LiAuSn in No. 194 | WC | mean atomic volume 19.3 A^3/atom [measured: volume = 19.01 Å³/atom (diffraction)]
CaSn2S3 in No. 139, uniaxial strain ∥ [100]: +1% | PET-OMAD-S (machine-learned potential) | mean atomic volume 23.5 A^3/atom